First-principles data

## ZrSi2 (space group Cmcm), -2% biaxial strain in the (001) plane
r²SCAN+rVV10 results
cell volume per atom: 16 Å³/atom
experiment: unstrained ZrSi2 (Cmcm): volume 16.79 Å³/atom (diffraction)

## Ag₂ZnSiS₄ (space group Pc), uniaxial strain ε = -1% along [001]
r²SCAN results
cell volume per atom: 21 Å³/atom

## rock-salt LaSe (space group Fm-3m)
WC results
cell volume per atom: 28 Å³/atom
experiment: volume 27.60 Å³/atom (diffraction)

## MgHf₂Zr (space group P4mm)
r²SCAN results
cell volume per atom: 23 Å³/atom